DFT results

ZnCdO<sub>2</sub> [No. 123], +1.2% biaxial strain in the (100) plane
functional: r2SCAN
remark: without LO-TO splitting
maximum zone-center phonon frequency (no LO-TO splitting): 465 cm-1

hexagonal close-packed Zr
functional: PBE
remark: without LO-TO splitting
maximum zone-center phonon frequency (no LO-TO splitting): 149 cm-1

Al<sub>2</sub>Cu [No. 164], +4.5% biaxial strain in the (11-20) plane
functional: PBEsol
remark: without LO-TO splitting
maximum zone-center phonon frequency (no LO-TO splitting): 294 cm-1

B1 HfC, -1% biaxial strain in the (001) plane
functional: SevenNet-0 (machine-learned potential)
remark: without LO-TO splitting
maximum zone-center phonon frequency (no LO-TO splitting): 399 cm-1

MoTe<sub>2</sub>, two-dimensional (2D) nanosheet, +0.5% biaxial strain in its plane
functional: PBE
remark: without LO-TO splitting
maximum zone-center phonon frequency (no LO-TO splitting): 282 cm-1

WS<sub>2</sub> [No. 194], +4.5% uniaxial strain along [1-100], other dimensions held
functional: PET-OMat-S+D3(BJ) (machine-learned potential)
remark: without LO-TO splitting
maximum zone-center phonon frequency (no LO-TO splitting): 426 cm-1
expt.: WS2 (P63/mmc): highest zone-centre phonon 438 cm⁻¹ (at 300 K, by infrared reflectance, on a pressed pellet)

KLaRu<sub>2</sub>O<sub>6</sub> [No. 38], +1.5% biaxial strain in the (001) plane
functional: PBEsol
remark: without LO-TO splitting
maximum zone-center phonon frequency (no LO-TO splitting): 736 cm-1

HfO<sub>2</sub> [No. 29], -2% uniaxial strain along [100]
functional: PBEsol
remark: without LO-TO splitting
maximum zone-center phonon frequency (no LO-TO splitting): 740 cm-1
expt.: unstrained HfO2 (P21/c): highest zone-centre phonon 773 cm⁻¹ (Raman scattering)

half-Heusler TiCoAs, at 5 GPa
functional: PET-OMat-S (machine-learned potential)
remark: without LO-TO splitting
maximum zone-center phonon frequency (no LO-TO splitting): 292 cm-1

LiMgP [No. 129]
functional: PET-OMat-S (machine-learned potential)
remark: without LO-TO splitting
maximum zone-center phonon frequency (no LO-TO splitting): 446 cm-1

AsSbSeTe<sub>2</sub>, two-dimensional (2D) nanosheet
functional: PBE
remark: without LO-TO splitting
maximum zone-center phonon frequency (no LO-TO splitting): 197 cm-1

ZrSnO4 [Cmmm], -2% biaxial strain in the (010) plane
functional: MACE-MPA-0 (machine-learned potential)
remark: without LO-TO splitting
maximum zone-center phonon frequency (no LO-TO splitting): 750 cm-1